formula	symmetry	system	functional	volume per atom [Å³/atom]	experiment
tetragonal YNbO4	P-4m2, no. 115	-	PBEsol	11.3	YNbO4 (C2/c): volume 12.22 Å³/atom (diffraction)
trigonal ScInN2	P3m1, no. 156	-1% biaxial strain in the (0001) plane	PBE	15.2	-